Pb3TiO6 (space group Cmc21) by r2SCAN+rVV10 -> V/N 15.2 Å3/atom
ruthenium monoboride (space group F4̄3m) by r2SCAN meta-GGA -> crystallographic density Dx 7.29 g/cm³, decomposition energy ΔEd (compound minus competing phases) 830 meV/atom, energy of cohesion 5.75 eV atom⁻¹, Fermi-level density of states 0.58 per eV per atom
NdNi2Cd20 (space group Fd-3m) by r2SCAN meta-GGA -> B0 71 GPa
Pb₂PtO₄ (space group Pbam), (110) face by r2SCAN+rVV10 -> surface energy 0.54 J/m^2
Bi₂InSe₄I (space group Cmcm), light: 638, lifetime: 1, gap: HSE06, bands: semilocal by HSE06, with r2SCAN's spin-orbit correction -> calculated band-gap energy (Eg) in the PV cell 1.46 eV
Ba₃Mn₂RuO₉ (space group R3m) by r2SCAN+U -> maximum local magnetic moment 2.57 Bohr magnetons, magnetization 0.00 T
Pr4AsS3 (space group Pm-3m) by r2SCAN+rVV10 -> B0 88 GPa
YTi₄N₆ (space group Cmcm) by r2SCAN meta-GGA -> shear modulus 159 GPa, Young's modulus 391 GPa
WC-type ZrSe (space group P6̄m2) by r2SCAN meta-GGA -> enthalpy of formation -1.56 eV atom⁻¹
AgInI₄ (space group P2/c) by r2SCAN+rVV10 -> V/N 35.5 Å3/atom
LiLa₂RuO₆ (space group P2₁/c) by r2SCAN meta-GGA -> V/N 12.3 Å3/atom [observed: volume 12.20 Å³/atom (diffraction)]
Pr4FeSn8 (space group Pmm2) by r2SCAN meta-GGA -> shear modulus 37 GPa, Young's modulus 92 GPa
ZrTi₂O (space group Cmmm) by r2SCAN meta-GGA -> enthalpy of formation -1.56 eV atom⁻¹
MnFe₃Co₄ (space group Im3̄m) by r2SCAN meta-GGA -> maximum local magnetic moment 3.30 Bohr magnetons, magnetization 2.39 T, magnitude of the spin polarisation P at the Fermi energy 63 %, energy of the lowest non-ferromagnetic order relative to the ferromagnetic state 198 meV per magnetic atom
Ca3TeO6 (space group R-3), (11-20) surface by r2SCAN meta-GGA -> surface energy 1.16 J/m^2
O-phase Ti₂NbAl, (010) face by r2SCAN meta-GGA -> electron work function 4.53 eV